DFT results

MgZn₆O₇ (C2/m), uniaxial strain ∥ [010]: +2.4% | GGA-PBEsol | volume 9.8 Å3/atom
Ga₃Sb₂N (Cc) | PET-OMat-S (machine-learned potential) | volume 22.1 Å3/atom
ordered MgS₀.₂₅Se₀.₂₅Te₀.₅ (Pm), 1.5 GPa | HSE06@PBE | calculated min. direct gap 2.755 eV
ordered Sn₀.₂Si₀.₈ (R3̄m), ε_biax = -1.2% in the (101̄0) plane | revPBE (remark: doubtful: the gap is so narrow that the bands may be crossed or inverted) | calculated min. direct gap 0.142 eV
ordered Cd₀.₅Zn₀.₅Ga₂O₄ (F4̄3m) | HSE06@PBE | calculated min. direct gap 3.599 eV
SnHfO₄ (P4̄2₁m), uniaxial strain ∥ [110]: +3% | HSE06@PBE | calculated Eg 4.25 eV
Td-tantalum iridium telluride, ε_biax = -1% in the (001) plane | r2SCAN+D3(BJ) | longest Te bond length in the first coordination shell 2.886 Å | out-of-plane strain normal to (001) 0.920 %
B1 potassium bromide, 2 GPa | r²SCAN | hole effective mass mh* harmonically averaged over directions 1.227 m_e | melting temperature Tm 1264 K; vs expt.: KBr (fcc, Fm-3m) at ambient pressure: melting point = 734 °C
AlB₅P₆ (Amm2) | vdW-DF-cx (remark: doubtful: it includes the strain energy of another functional's geometry) | E_f 0.18 eV per atom
CsSr2AsCl2 (P-6m2), +0.75% shear strain between [0001] and [1-100] | GGA-PBEsol | avg. NN distance rNN 3.164 Å | shortest bond length from Cs to its first coordination sphere 3.379 Å | longest Cs bond length in the first coordination shell 3.405 Å
ordered In₀.₅Ga₀.₅N (Cm) | PET-OMat-S (machine-learned potential) | volume 13.8 Å3/atom
NbWSe₄ (C2/m), ε_biax = +2% in the (100) plane | r²SCAN | calculated Eg 0.00 eV
ordered PdNiSi₀.₅Ge₁.₅ (Pm) | r²SCAN | E_f -0.36 eV per atom
La2LuScO6 (Pm) | HSE03 | calculated min. direct gap 4.822 eV
ordered Na₀.₅Li₀.₅Ta₀.₅Nb₀.₅O₃ (R3) | GGA-PBE (remark: doubtful) | CBM effective mass 3.01 m_e
ordered ScIn₀.₅Ga₀.₅O₃ (R3), ε_biax = +0.5% in the (0001) plane | MACE-MPA-0 (machine-learned potential) | elastic strain energy 0.612 meV/atom | average in-plane normal stress (+ tensile, − compressive) 1.652 GPa
CaMg₁₄Zr (P6̄m2) | r²SCAN (remark: doubtful: it includes the strain energy of another functional's geometry) | E_f 0.04 eV per atom
PtHgO₂ (P2₁/c), uniaxial strain ∥ [010]: +2%, transverse dimensions constant | SevenNet-0 (machine-learned potential) (remark: doubtful: it relaxed to a cell whose proportions differ from the given one's by over 8%) | elastic strain energy 1.568 meV/atom | tension-positive uniaxial stress 1.620 GPa
villiaumite (sodium fluoride) | PET-OMAD-S (machine-learned potential) | volume 12.6 Å3/atom; vs expt.: volume = 12.44 Å³/atom (303 K, diffraction)
SnO, sheet, +2% uniaxial strain along a shortest lattice vector | GGA-PBE | EA 2.32 eV
PbSnS₂ (Fd3̄m) | GGA-PBEsol | ΔE vs. R3̄m order 0.002 meV/atom
SrSnHf2O6 (P4/mmm), at 2 GPa | HSE06 | calculated Eg 4.12 eV
TiVO4 (Cm), -1.2% biaxial strain in the (010) plane | GGA-PBE | net magnetic moment μ 0.17 μB per atom
MoSSe, sheet | GGA-PBE (remark: doubtful) | EA 3.72 eV